Simulation summary

intermetallic NbCu5 [R-3c]; MACE-MPA-0 (machine-learned potential); second-order elastic constant C44: 27.01 GPa; νH: 0.381; polycrystalline P-wave velocity: 4.863 km s⁻¹; polycrystalline transverse sound velocity: 2.136 km s⁻¹; elastic Debye temperature θD: 303.2 K
LuBa2Cu3O6 (lutetium barium copper oxide) [P4/mmm], +2.4% [001] uniaxial strain, lateral dimensions fixed; PW91 (remark: doubtful); density of states N(E) averaged over approximately EF ± 0.4 eV: 0.275 states/eV per atom
Ti2NbTa2C5 (titanium niobium tantalum carbide) [R3m], ε_biax = +0.5% in the (10-10) plane; MACE-MPA-0 (machine-learned potential); E_strained − E_unstrained: 1.063 meV per atom; direction-averaged in-plane stress σip (positive for tension): 3.118 GPa
La2NiSnO6 (lanthanum nickel tin oxide) [P2_1/c], +1.5% biaxial strain in (001), no Poisson relaxation; DFT (r2SCAN); max. atomic spin moment ms: 1.664 μB
antiperovskite Sc3InN [Pm-3m], -3% biaxial strain in the (001) plane; DFT (PBEsol); density ρ: 5.322 g/cc; avg. NN distance rNN: 2.339 Å; shortest In–neighbor distance in the first coordination shell: 3.029 Å; maximum distance from In to its first-shell neighbors: 3.100 Å; strain perpendicular to the (001) plane: 1.510 %
NbW2CN2 [P-6m2], [0001] axis strained uniaxially by -2.4%; DFT-LDA; density of states N(E) averaged over approximately EF ± 0.2 eV: 0.258 states/eV per atom; E_strained − E_unstrained: 15.04 meV per atom; uniaxial stress (+ tensile, − compressive): -19.88 GPa
GeCr4O7 [P6_3]; PBE+U; total magnetic moment per atom: 0.0 Bohr magnetons per atom
intermetallic Ni2Cu [I4/mmm]; DFT (PBE); heat of formation: 0.0 eV/atom
LaAlSi (lanthanum aluminum silicide) [I4_1md], ε_biax = -1% in the (001) plane; DFT (r2SCAN); volume per atom: 23 A^3/atom
SiSb2 [Pa-3]; DFT (PBEsol); bulk modulus K: 64 GPa
InAl2P3 (indium aluminum phosphide) [P3m1], using the InAl2As3 cell parameters; PET-MAD-S 1.6 (machine-learned potential); bulk modulus K: 50 GPa
W2Se3S, 2D form, in-plane εxx = εyy = +1.2%; DFT (r2SCAN); E_strained − E_unstrained: 4.295 meV per atom; mean normal membrane stress (tension positive): 1.878 N/m
2H-BaMnO3 [P6_3/mmc]; DFT (PBEsol) (remark: not the ground state); total magnetic moment per atom: 0.6 Bohr magnetons per atom
MnCl2 (manganese chloride), 2D form; DFT (r2SCAN); VBM depth below vacuum: 6.8 eV
intermetallic FeIr3Sn4 [R3], ε_biax = +1.6% in the (0001) plane; DFT (PBEsol) (remark: not the ground state); computed bandgap energy: 0.0 eV
wurtzite InP [P63mc], -0.8% uniaxial strain along [1-100]; DFT (PBEsol) (remark: without LO-TO splitting); highest optical phonon frequency at Γ: 327 1/cm [experiment: InP (F-43m): highest zone-centre phonon = 304 cm⁻¹ (at room temperature, by Raman scattering, on a single crystal)]
La2Ti2O7 pyrochlore; DFT (r2SCAN); volume per atom: 13 A^3/atom [experiment: La2Ti2O7 (P21): volume = 12.65 Å³/atom (diffraction)]
K2ClBr [P4/mmm], at 3 gigapascals; SCAN; volume per atom: 29 A^3/atom
Sr2TiHfO6 (strontium titanium hafnium oxide) [P4/mmm]; DFT (PBEsol); volume per atom: 13 A^3/atom
h-BN [P6_3/mmc], ε_biax = -3% in the (0001) plane; rev-vdW-DF2; volume per atom: 8 A^3/atom [experiment: unstrained BN (P63/mmc): volume = 9.04 Å³/atom (diffraction)]
VSe2, sheet, -1% biaxial strain in its plane; rSCAN; computed bandgap energy: 0.6 eV
CsRbI8 [Pc]; HSE06@PBE; computed direct band gap: 2.659 eV
intermetallic MgMnSc2 [Pmm2], at 8 gigapascals; DFT (PBEsol); volume per atom: 18 A^3/atom
intermetallic ScTiGa2 [Pmm2]; DFT (r2SCAN) (remark: doubtful: it includes the strain energy of another functional's geometry); heat of formation: -0.3 eV/atom